1. Pr2SeS2 (P-3m1): HSE volume per atom 27.4 Å³ per atom
2. ScZr2N3 (P-3m1): r²SCAN volume per atom 11.8 Å³ per atom
3. Pr$_{2}$Rh$_{2}$Cu (Cmce): r²SCAN volume per atom 20.9 Å³ per atom
4. bismuth dioxide (C2/c): r²SCAN volume per atom 14.3 Å³ per atom; vs measured: volume = 13.98 Å³/atom (diffraction)
5. beta-lanthanum scandium borate: r2SCAN+U volume per atom 11.1 Å³ per atom; vs measured: LaSc3(BO3)4 (Cc): volume = 11.10 Å³/atom (diffraction)
6. NbPd$_{5}$Ag$_{2}$ (I4/mmm): r²SCAN volume per atom 15.7 Å³ per atom
7. Pr$_{2}$CuFeO$_{6}$ (P2$_{1}$/c): r2SCAN+U volume per atom 11.7 Å³ per atom
8. CsLuCdTe$_{3}$ (Cmcm): HSE volume per atom 37.9 Å³ per atom; vs measured: volume = 36.40 Å³/atom (293 K, diffraction)